First-principles data

crystal & symmetry & system & method & remark & result & experimental value \\
\hline
Hg2BC2 & #139 & - & HSE & without LO-TO splitting & ω_max(Γ) 1442 cm^-1 & - \\
CuAl2-type AgIn2 & - & external pressure of 1 GPa & vdW-DF-cx & - & atomic volume 22 Å³/atom & AgIn2 (I4/mcm) at ambient pressure: volume 22.17 Å³/atom (diffraction) \\
Li2ScTlS2Se2 & #1 & uniaxial [010] strain of -2.25%, laterally clamped & PET-MAD-S 1.6 (machine-learned potential) & without LO-TO splitting & ω_max(Γ) 385 cm^-1 & - \\
V2Ni4Al3Ga3 & #139 & - & GGA-PBEsol & - & DOS near E_F (about ±0.4 eV) 0.522 states/eV per atom; G_Hill 73.10 GPa; Hill-averaged Young's modulus 191.7 GPa; highest phonon frequency at q = 0 for the cell used in the calculation 338.6 cm^-1; mixing energy relative to VNi2Al3 and VNi2Ga3 in the P4/mmm structure -7.642 meV per atom; isotropic Poisson ratio (VRH) 0.312 & - \\
Ti4Ni4In2BiSb & #82 & biaxial ε_∥ = -1.5%, (001) plane & CHGNet 0.3.0 (machine-learned potential) & - & atomic volume 18 Å³/atom & - \\
Lu3ScSe3O4 & #38 & - & GGA-PBEsol & doubtful: the k-mesh, or the interpolation on it, may be too coarse & ε_∞ (isotropic average) 21.35 & - \\
La2Al2SeS3 & #6 & - & HSE & - & theoretical band gap 1.7 eV & - \\
LiMgH3 & #161 & - & vdW-DF2 & - & formation energy per atom -0.4 eV per atom & - \\